DFT results

| formula | space group | case | theory | remark | result | lab value |
|---|---|---|---|---|---|---|
| stannite-type CZGSe | - | - | HISS+SOC | - | theoretical direct gap E$_{g}$,dir 1.318 eV | Cu2ZnGeSe4 (I-4): band gap 1.38 eV (powder, diffuse reflectance) |
| CaTiPb2O6 | P4mm | +1.5% biaxial strain in the (001) plane | GW (G0W0 from PBE) | - | theoretical direct gap E$_{g}$,dir 2.363 eV | - |
| Rb$_{2}$TlTb$_{3}$S$_{6}$ | #12 | - | r2SCAN | - | magnetization M 1.50 μB/atom | - |
| MgAgScSe$_{3}$ | #8 | - | r²SCAN0 | - | theoretical direct gap E$_{g}$,dir 3.744 eV | - |
| Au$_{2}$AgSb | #123 | - | LDA | without LO-TO splitting | highest-frequency Γ mode without LO–TO splitting 158 cm-1 | - |
| Hf$_{4}$TlGaN$_{2}$ | #187 | - | HSE06 | doubtful: it includes the strain energy of another functional's geometry | formation energy per atom -1.13 eV per atom | - |
| Hg7S6Te | R-3m | - | r2SCAN | - | electronic DOS in a window of about ±0.4 eV centered on the Fermi energy 0.373 states/eV per atom | - |
| W$_{2}$Co$_{3}$PtNi$_{2}$ | #25 | +1.5% [001] uniaxial strain, lateral dimensions fixed | r2SCAN | - | electronic DOS in a window of about ±0.2 eV centered on the Fermi energy 0.742 states/eV per atom; strain-induced change in total energy 3.448 meV per atom; uniaxial stress (+ tensile, − compressive) 5.791 GPa | - |